1. monoclinic Ga2Al2CdZnO8 in C2/m, monoclinic: HSE06 ΔE_f -2.07 eV/atom
2. K4BeP2 in R-3m: LDA ΔE_f -0.41 eV/atom
3. monoclinic Sc3InY2O6 in C2/m, monoclinic: r²SCAN+D3(BJ) ΔE_f -2.75 eV/atom
4. Ni2AuIn3 in Cmmm: HSE06 (remark: doubtful: it includes the strain energy of another functional's geometry) ΔE_f -0.24 eV/atom
5. beta-vanadium pentoxide: rVV10 ΔE_f -2.44 eV/atom [experiment: V2O5 (Pmmn): formation enthalpy -1551.3 kJ/mol, or -2.2969 eV/atom (298 K)]
6. trigonal Hg3Pb3S4Se2 in P3m1, trigonal: PET-OMAD-S+D3(BJ) (machine-learned potential) ΔE_f -0.23 eV/atom
7. WMoPt2 in Pmm2: AM05 (remark: doubtful: it includes the strain energy of another functional's geometry) ΔE_f -0.31 eV/atom
8. Mg5PdAl in P4/mmm: HSE06 ΔE_f -0.27 eV/atom
9. trigonal VSi2C3 in P3m1, trigonal: LAK (remark: doubtful: it includes the strain energy of another functional's geometry) ΔE_f -0.09 eV/atom
10. orthorhombic SnCdBaO4 in Pmc21, orthorhombic: GGA-PBEsol ΔE_f -1.84 eV/atom
11. trigonal NiRbSbF6 in P3, trigonal: HSE06 ΔE_f -2.50 eV/atom
12. CsRb2MgBr5 in Immm: r²SCAN+D3(BJ)-ATM ΔE_f -2.09 eV/atom
13. LaRu2GeP in I4mm: LDA ΔE_f -0.91 eV/atom
14. cubic Sn2Pd in Fm-3m, cubic: LDA ΔE_f -0.45 eV/atom [experiment: Sn2Pd (I41/acd): formation enthalpy -150 kJ/mol, or -0.518 eV per atom (at 300 K, by direct drop calorimetry)]
15. antifluorite Be2Si: r²SCAN ΔE_f 0.25 eV/atom
16. rhombohedral AlIn3Sb2As2 in R3m, rhombohedral: r²SCAN ΔE_f -0.30 eV/atom
17. monoclinic MgSe2 in C2/m, monoclinic: LDA (remark: doubtful: it includes the strain energy of another functional's geometry) ΔE_f -0.74 eV/atom
18. rhombohedral Nb2CSb in R-3m, rhombohedral: r²SCAN ΔE_f -0.47 eV/atom
19. trigonal ScNaSe2 in P-3m1, trigonal: MS2 ΔE_f -1.70 eV/atom
20. orthorhombic In3Ga2As3Sb2 in Imm2, orthorhombic: r²SCAN+D4 ΔE_f -0.28 eV/atom
21. triclinic Ga2MgO3Se in P1, triclinic: r²SCAN ΔE_f -1.89 eV/atom
22. cubic ZnNi4Sc in F-43m, cubic: N12 ΔE_f -0.42 eV/atom
23. trigonal Sn2Ti3HfC6 in P3m1, trigonal: PET-MAD-S 1.6+D3(BJ) (machine-learned potential) ΔE_f 0.02 eV/atom
24. hexagonal SnMo2C in P-6m2, hexagonal: PET-OMAD-S (machine-learned potential) ΔE_f 0.05 eV/atom
25. ZrWGe2Si2 in P4mm: GGA-PBEsol ΔE_f -0.36 eV/atom
26. rhombohedral Ga7P3Bi2Sb2 in R3m, rhombohedral: r²SCAN ΔE_f -0.19 eV/atom
27. rhombohedral ScYSb2 in R-3m, rhombohedral: PET-OMAD-S (machine-learned potential) ΔE_f -1.10 eV/atom
28. tetragonal ZnAu2Pd in P4mm, tetragonal: HSE06 (remark: doubtful: it includes the strain energy of another functional's geometry) ΔE_f -0.32 eV/atom
29. tetragonal TaGe in I41/amd, tetragonal: HSE06 (remark: doubtful: it includes the strain energy of another functional's geometry) ΔE_f -0.01 eV/atom
30. monoclinic Al2Cs2P2S in C2/m, monoclinic: GGA-PBEsol ΔE_f -0.81 eV/atom
31. Zn5S2SeTe2 in Cm: SevenNet-0 (machine-learned potential) ΔE_f -0.62 eV/atom
32. tetragonal RhRuBa2Ge2 in P-4m2, tetragonal: GGA-PBEsol ΔE_f -0.59 eV/atom